Calculated properties

FrLiHgTe2 (space group I-4m2, tetragonal) | DFT-PBEsol (remark: doubtful: two programs disagree under PBEsol) | Γ-point frequency of the computational cell's topmost phonon branch: 270.0 cm-1
Hg4SeSPo2 (space group I-4, tetragonal) | DFT-PBEsol | softest optical mode frequency at q = 0 (negative if unstable): 12.68 cm-1
Sc2AlN3 (space group Cmcm, orthorhombic) | DFT (LDA) (remark: doubtful: it includes the strain energy of another functional's geometry) | formation energy from the elements: -1.97 eV/atom
Pb3SeTe2 (space group Immm, orthorhombic), +2% biaxial strain in the (001) plane | DFT-HSE06 | calculated lowest direct bandgap: 1.015 eV | strain energy: 6.797 meV/atom | average in-plane stress (tensile positive): 1.606 GPa
Cs2CdSeS (space group Ima2) | SCAN+rVV10 | volume: 36.1 A^3/atom
Gd3ScO (space group Pm-3m, cubic), at 3 GPa | SevenNet-0 (machine-learned potential) (remark: not the ground state) | volume: 22.9 A^3/atom
Ga3AlP2Bi2 (space group R3m, rhombohedral) | rev-vdW-DF2 | density of states within about 0.2 eV of the Fermi energy: 0.096 states/eV per atom
Mg4RhPd2Au (space group R-3m, rhombohedral), +1% uniaxial strain along [0001] | r2SCAN+SOC | density of states within about 0.2 eV of the Fermi energy: 0.402 states/eV per atom | strain energy: 0.783 meV/atom | uniaxial stress σ (positive in tension): 1.608 GPa
AgTlInAlF6 (space group F-43m, cubic) | AM05 | Γ-point frequency of the computational cell's topmost phonon branch: 541.8 cm-1
2-manganese tetraphosphide, +2% biaxial strain in the (010) plane | MACE-MPA-0+D3(BJ) (machine-learned potential) | volume: 14.2 A^3/atom; vs lab value: unstrained MnP4 (P-1): volume 14.61 Å³/atom (diffraction)
Zr2Ni2AlSb (space group I-42d, tetragonal) | DFT-HSE06 (remark: without LO-TO splitting) | highest optical phonon frequency at Γ: 331 cm-1
LiNbO3-type zinc metastannate (space group R3c, rhombohedral), +3% biaxial strain in the (11-20) plane | DFT-PBEsol (remark: without LO-TO splitting) | highest optical phonon frequency at Γ: 640 cm-1
Ag2CuIn (space group P4/mmm) | PET-OMAD-S (machine-learned potential) (remark: without LO-TO splitting) | highest optical phonon frequency at Γ: 173 cm-1
MoTi8 (space group I4/mmm, tetragonal) | DFT-r2SCAN | theoretical density: 5.207 g/cc | mean distance to the closest neighbouring atom: 2.726 Å | unit-cell edge length a: 9.751 Å | c-axis lattice parameter: 3.212 Å | Ti-site bond length averaged over the 14 nearest neighbours: 2.999 Å
TiAuAl (space group P-62m, hexagonal) | MS-PBEl | formation energy from the elements: -0.57 eV/atom
BeO (beryllium oxide) (space group I4/m, tetragonal), +3% biaxial strain in the (001) plane | r2SCAN50 | calculated lowest direct bandgap: 11.20 eV; vs lab value: unstrained BeO (wurtzite, P63mc): band gap 10.6 eV
SnTe (tin telluride) (space group R-3m, rhombohedral) | r2SCAN+rVV10 | volume: 33.6 A^3/atom; vs lab value: SnTe (Fm-3m): volume 31.11 Å³/atom (diffraction)
NaLuRuH6 (space group F-43m, cubic) | DFT-r2SCAN | softest optical mode frequency at q = 0 (negative if unstable): 138.2 cm-1 | average ε_∞: 4.978 | directionally averaged long-wavelength refractive index: 2.231 | birefringence Δn (n_e − n_o): 0.000
TiTaC2 (space group P4mm, tetragonal) | optB88-vdW | calculated electronic band gap: 0.00 eV
TaIr (space group P4/mmm) | rev-vdW-DF2 | volume: 15.9 A^3/atom; vs lab value: TaIr (Pmma): volume 15.47 Å³/atom (diffraction)
ScTiCu (space group P4/nmm) | r2SCAN+SOC | density of states within about 0.2 eV of the Fermi energy: 1.249 states/eV per atom
Si4Ge3Sn (space group Cm) | DFT-HSE06 (remark: doubtful) | calculated electronic band gap: 0.31 eV
3R-silver indium oxide, -2.4% uniaxial strain along [1-100] | DFT-r2SCAN (remark: without LO-TO splitting) | highest optical phonon frequency at Γ: 616 cm-1; vs lab value: unstrained AgInO2 (3-layer polytype, R-3m): highest zone-centre phonon 614 cm⁻¹ (powder, Raman)
Sr2P2O7 (strontium pyrophosphate) (space group C2/m, monoclinic) | DFT-HSE06 | volume: 14.8 A^3/atom; vs lab value: Sr2P2O7 (Pna21): volume 14.42 Å³/atom (diffraction)